Computed values

IrS2 [Pa-3], Ru substituting for Ir, 1 in 8 by MACE-MPA-0 (machine-learned potential) => substitution energy -0.66 eV
β-Si3N4, Al substitutional on Si, 1 out of 12 by PW91 (remark: doubtful: it includes the strain energy of another functional's geometry) => substitution energy 1.19 eV
rhombohedral Sb2Se3 [R-3m], sheet, 1 layer by rev-vdW-DF2 => ionization potential 5.59 eV [expt.: Sb2Se3 (orthorhombic, Pbnm setting, Pnma): ionisation energy 5.13 eV ((100) face, XPS valence band edge and secondary electron cut-off)]
orthorhombic Ti3MoCo2 [#42] by DFT-LDA (remark: doubtful: it includes the strain energy of another functional's geometry) => formation energy -0.22 eV per atom
orthorhombic BaCO3(0 0 1) slab [#62], 4.4 Å slab by PBE+D3 => electron affinity 0.84 eV
CoPt3Cu2 [P3m1] by DFT-LDA => density of states within about 0.4 eV of the Fermi level 0.823 states/eV per atom, spin polarisation near the Fermi level -33.55 %, largest spin moment on one atom 1.779 μB
rhombohedral BaTiO3 by GGA-PBEsol (remark: doubtful) => static dielectric constant 62.3 [expt.: static permittivity 500 (trigonal, 173 to 203 K, approximate, below 1e8 Hz)]
monoclinic BiSb3SeTe5(0 1 0) slab [#8], 6.4 Å slab by r²SCAN+D3(BJ) => ionization potential 4.95 eV
monoclinic Co2Ag2Al3 [#8] by GGA-PBE => formation energy -0.13 eV per atom
cubic perovskite KZnF3, Ga substitutional on Zn, 25% Ga substitution by LAK (remark: doubtful: the moment doesn't fit the electron count, so bands are partly filled on this k-mesh) => net spin moment of the cell 0.594 μB, largest spin moment on one atom 0.265 μB
GaBP2 [P3m1], (11-20) surface, 5.2 Å film by GGA-PBEsol => ionization potential 5.33 eV
FeAl, (110)-cut slab, approx. thickness 8 Å, Sn instead of the outermost Al by GGA-PBE => net magnetic moment 1.04 μB per atom
ZnCd3Te4 [P-43m] by GGA-PBE => energy of mixing from ZnTe and CdTe in the F-43m structure 7.011 meV/atom
triclinic Sn6Ge3Si5 [#1], neutral vacancy on the Sn sublattice (site 6 of 6), 28-atom cell, chemical potentials of the pure elements by GGA-PBE => formation energy 0.95 eV
orthorhombic CoAl6(0 1 0) slab [#71], 7.5 Å slab by r²SCAN (remark: doubtful: it includes the strain energy of another functional's geometry) => surface energy 1.27 J/m²
TaAl3, (100)-cut slab, approx. thickness 8 Å, In instead of the outermost Al by PW91 => calculated band gap 0.00 eV
orthorhombic ScNb2VB4 [#38], Mn substitutional on vanadium, 1 out of 4 by GGA-PBE => lattice constant a 6.199 Å, lattice constant b 3.297 Å, lattice constant c 8.725 Å, mean distance from the doped site to its 6 nearest neighbours 2.311 Å, change in volume per atom -0.548 %
γ-InSe, free-standing 2D crystal, layer count 1 by HSE06@PBE => calculated band gap 2.31 eV [expt.: InSe (R3m): band gap 1.47 eV (nanostructure, 5 layers, 300 K, Photoluminescence)]
hexagonal WMoN2 [#194] by GGA-PBE => lattice constant a 2.852 Å, lattice constant c 11.51 Å
InGaO3 [R-3] by DFT-LDA => volume 11.0 Å³ per atom [expt.: InGaO3 (P63/mmc): volume 11.42 Å³/atom (diffraction)]
tetragonal Cr2Tl [#139], neutral Tl-on-Cr antisite, 27-atom simulation cell by GGA-PBEsol => mean outward shift of the defect site's first shell of neighbours 0.227 Å, largest shift of a host atom 0.244 Å
B3 AlP(1 1 0) slab, 3.9 Å slab by DFT-LDA => electron affinity 3.84 eV
Fe [Fm-3m], (001) surface, 20.5 Å film by GGA-PBEsol (remark: doubtful) => mean distance to the nearest neighbour 2.380 Å, distance between the film's outermost nuclei 18.66 Å, shortest distance between two atoms 2.342 Å
VTaC2 [P-6] by GGA-PBE => density of states within about 0.4 eV of the Fermi level 0.532 states/eV per atom